DFT results

We ran r2SCAN+D4 on a sheet of Hg₂AsI (space group R3m, No. 160) (N = 3 layers) and found that its cleavage energy is 0.27 J/m2.
When a neutral O vacancy defect (Vac_O) in Li₂CuO₂ (lithium copper oxide) (space group Immm, No. 71) (pure-element reservoirs, 25-atom supercell) is calculated with r2SCAN+D4 (remark: doubtful: it includes the strain energy of another functional's geometry), the ΔE_f is 3.51 eV.
When the (010) facet of ordered Al₀.₇₅Ga₀.₂₅P (space group Cm, No. 8) (slab thickness = 5.8 Å) is calculated with DFT-PBEsol, the electron affinity χ is 4.59 eV.
When K on the Cs site (K_Cs) in ordered Cs₀.₂₅Rb₀.₇₅H (space group Pm3̄m, No. 221) (1 out of 4) is calculated with HSE06@PBE, the calculated largest energy gap near the Fermi level is 3.526 eV and the calculated ε(lowest unoccupied) − ε(highest occupied) is 3.526 eV.
We ran DFT (LDA) on the (110) surface of TiMoN (space group I41md) (5.9 Å film) and found that its work function is 3.84 eV.
We ran DFT-PBE on PbGe2Si3C3Sn3 (space group Cm) and found that its density of states within about 0.4 eV of the Fermi energy is 0.242 states/eV per atom.
When the (001) surface of Cd3SSe2 (space group Immm) (11.8 Å film) is calculated with DFT-r2SCAN, the VBM depth below vacuum is 5.18 eV.
We ran r2SCAN+D3(BJ) on a sheet of 4H-PbI2 (space group P63mc) (1 layer) and found that its hole conductivity effective mass (directional harmonic mean) is 1.205 m_e.
We ran DFT-PBE on the (101̄0) facet of 4H-SiC (8.0 Å film with H-terminated surfaces) and found that its calculated lowest direct bandgap is 2.752 eV. When bulk SiC (3C, F-43m) is measured, the smallest direct gap is 5.8 eV (X5v-X1c critical point transition, assigned with band calculation, reflectivity).
When GeSc₂Te₃S (space group Imm2, No. 44) is calculated with DFT (LDA) (remark: doubtful: the cell and its end members may not have kept one structure), the enthalpy of mixing ΔH_mix from the I4̄m2 end members GeSc₂Te₄ and GeSc₂S₄ is 65.09 meV atom⁻¹.
We ran DFT-PBEsol on a sheet of Sn3SeS5 (remark: doubtful) and found that its VBM depth below vacuum is 6.50 eV.
When the (001) surface of TiSiO4 (space group P21) (4.8 Å film) is calculated with DFT-HSE06, the calculated band-gap energy is 2.22 eV.
When AuAl intermetallic (space group P2₁/m, No. 11) is calculated with PBE+D3(BJ) (remark: doubtful: it includes the strain energy of another functional's geometry), the enthalpy of formation is -0.40 eV atom⁻¹. As measured, AuAl (phase not stated) has a formation enthalpy of -18.5 kcal/mol, or -0.401 eV/atom (298 K).
When the (001) facet of Au (space group Fm3̄m, No. 225) (slab thickness = 8.3 Å) is calculated with DFT-PBEsol, the surface energy σ is 1.19 J/m2. In the lab, Au (fcc, Fm-3m) shows a mean surface energy of 1.4 J/m².
We ran MACE-MPA-0 (machine-learned potential) on Li2TaNbO6 (space group Amm2) and found that its Hill shear modulus is 16.62 GPa, its VRH-averaged elastic modulus E is 45.87 GPa, its ν_VRH is 0.380, its longitudinal sound velocity v_l (polycrystalline) is 4.446 km/s, its S-wave velocity of the polycrystalline material is 1.958 km/s and its elastic-constant Debye temperature T_D is 268.6 K.
When the (001) surface of PdNi4 (space group C2/m) (10.6 Å film) is calculated with DFT-r2SCAN, the net magnetization is 0.71 Bohr magnetons per atom.
We ran DFT-PBEsol on V substituting for Ta in alpha-Ta2C (space group P-3m1) (1 in 18) and found that its lattice constant a is 3.085 Å, its c is 4.910 Å, its average bond length at the dopant site (3 nearest neighbors) is 2.091 Å and its change in average atomic volume is -1.020 %.
When Fe substituting for Al in AlIn3N4 (space group P-43m) (1 in 4) is calculated with r2SCAN+rVV10, the total magnetic moment per cell is 5 μB and the largest local magnetic moment (spin contribution) is 3.609 μB.
When the (110) facet of diamond cubic Si (9.7 Å film with H-terminated surfaces) is calculated with DFT-HSE06, the VBM depth below vacuum is 5.13 eV.
When ordered InSe₀.₂₅S₀.₇₅ (space group Pm, No. 6) is calculated with DFT-PBEsol, the electron effective mass is 0.22 m_e.
We ran PBEsol+D3(BJ) on InTe (space group R3m) and found that its calculated lowest direct bandgap is 0.299 eV. When InTe (tetragonal TlSe-type, I4/mcm) is measured, the band gap is 0.4 eV (77 K, scanning tunnelling spectroscopy).
When a neutral Sn vacancy defect (Vac_Sn) (site 2 of 4) in Sn₂SiGe₃ (space group P3m1, No. 156) (pure-element reservoirs, 36-atom supercell) is calculated with DFT-PBEsol (remark: doubtful), the ΔE_f is 1.24 eV.
When Hf substituting for Ta in AlB2-type TaB2 (space group P6/mmm) (under +0.75% of biaxial strain in the (0001) plane, 1 in 8) is calculated with DFT-PBEsol, the density of states within about 0.4 eV of the Fermi energy is 0.311 states/eV per atom.
We ran HSE06@PBE on a (110) film of CdTe (about 9 Å thick, with S for the outermost Te) and found that its calculated band-gap energy is 1.56 eV.